r²SCAN predicts that FeLa2Sb4 (P-4m2, no. 115) has a ΔEf of -0.83 eV per atom.
r2SCAN+rVV10 gives WHfI7 (Cm, no. 8) a volume per atom of 37.3 Å3/atom.
r²SCAN gives Ag3LiO2 (Ibam, no. 72) a volume per atom of 14.0 Å3/atom. As measured, it has a volume of 14.10 Å³/atom (diffraction).
r2SCAN+U+rVV10 gives Ti2LiCl6 (P-1, no. 2) a volumetric mass density of 2.67 g cm⁻³.
r²SCAN gives GaSrSiH (P3m1, no. 156) a volumetric mass density of 4.13 g cm⁻³, an E_compound − E_competing phases of -19 meV per atom and a cohesive energy per atom of 3.42 eV per atom.
DD-r2SCANH with spin-orbit coupling predicts that ThGeO4 (I41/amd, no. 141) has a theoretical electronic band gap of 7.03 eV.
r²SCAN predicts that Yb-123 (Cu3YbBa2O7) (remark: the magnetic order is undecided) has a largest atom-resolved magnetic moment of 0.87 Bohr magnetons, a saturation magnetisation μ_0M_s of 0.06 T, a Fermi-level spin polarization magnitude of 4 % and an energy of the lowest non-ferromagnetic order relative to the ferromagnetic state of -51 meV per magnetic atom.
GGA-PBE gives MgNi2Ga (Fm-3m) a total magnetic moment per atom of 0.00 μB/atom.
r²SCAN predicts that SrBaLi2I6 (Amm2, no. 38) has a total magnetic moment per atom of 0.00 μB/atom.
HSE06 gives Mn3CrO6 (Ia-3) a theoretical electronic band gap of 2.85 eV.
HSE06 predicts that Al2K3F9 (P4/mmm, no. 123) has a theoretical electronic band gap of 7.61 eV.
r²SCAN gives Sr3Ga2P4 (C2/c) a volumetric mass density of 3.89 g cm⁻³, an E_compound − E_competing phases of -13 meV per atom and a cohesive energy per atom of 3.79 eV per atom. When it is measured, the density is 3.931 g/cm³ (monoclinic, single crystal, 200 K, X-ray density).
r2SCAN+rVV10 gives FeK2Se2 (Ibam, no. 72) a theoretical minimum direct energy gap of 1.32 eV.
HSEsol predicts that HfCs2F6 (P-62m, no. 189) has a total magnetic moment per atom of 0.00 μB/atom.
r²SCAN gives La2Cu2Al (P4/mbm) a ΔEf of -0.26 eV per atom.
PBEsol+DMFT on the frontier bands at 600 K, paramagnetic gives V2ZnO4 (Fd-3m, no. 227) (kelvin: 600) a PM-phase bandgap Eg with the frontier bands treated in DMFT of 1.6 eV, a screened local moment along a single axis in paramagnetic frontier-band DMFT of 2 Bohr magnetons and an instantaneous on-site magnetic moment along a single axis from dynamical mean-field theory applied to the frontier bands of 1.99 Bohr magnetons.
HSE06 predicts that BiNa6H2Br (P4/mmm, no. 123) has a theoretical electronic band gap of 0.80 eV.
r²SCAN predicts that CrSbO3 (R-3, no. 148) has a ΔEf of -1.92 eV per atom.
r²SCAN gives YbAs2 (Cmcm, no. 63) a ΔEf of -0.92 eV per atom.
r2SCAN+U+rVV10 gives VTl4Br6 (Im-3m, no. 229) a volume per atom of 35.9 Å3/atom.
r2SCAN+rVV10 gives ordered CsI0.8Br0.2 (P4/mmm, no. 123) a ΔEf of -1.85 eV per atom.
r2SCAN+rVV10 gives PdCs2Br4 (P4/mmm, no. 123) a volume per atom of 40.7 Å3/atom.
r²SCAN predicts that La2HgSb4 (P-4m2) has a total magnetic moment per atom of 0.00 μB/atom.
r²SCAN gives Co6Fe5Mn4Si5 (I-4, no. 82) a total magnetic moment per atom of 1.10 μB/atom.
r²SCAN gives Li3MnSb2 (P-4m2) a volumetric mass density of 4.23 g cm⁻³, an E_compound − E_competing phases of 48 meV per atom, a cohesive energy per atom of 2.71 eV per atom and a density of states at the Fermi energy of 0.17 per eV per atom.
r2SCAN+U+rVV10 predicts that PdNiK2Cl6 (Fm-3m, no. 225) has a total magnetic moment per atom of 0.00 μB/atom.
r2SCAN+rVV10 predicts that ScTlSe2 (R-3m, no. 166) has a total magnetic moment per atom of 0.00 μB/atom.
HSE06 gives Be3ZnSe4 (I-42m, no. 121) a total magnetic moment per atom of 0.00 μB/atom.
r²SCAN predicts that Ac2SrS4 (I-42d, no. 122) has an optical dielectric constant calculated with r2SCAN of 5.84.
r2SCAN+rVV10 predicts that Cs2Se (Fm-3m, no. 225) has a ΔEf of -1.30 eV per atom.
r²SCAN predicts that PdCuO2 (I41/amd, no. 141) has a theoretical electronic band gap of 0.00 eV.
r²SCAN predicts that Li2CO3 (C2) has a volumetric mass density of 1.87 g cm⁻³, an E_compound − E_competing phases of 76 meV per atom and a cohesive energy per atom of 5.16 eV per atom. As measured, Li2CO3 (monoclinic, C2/c) has a density of 2.11 g/cm³.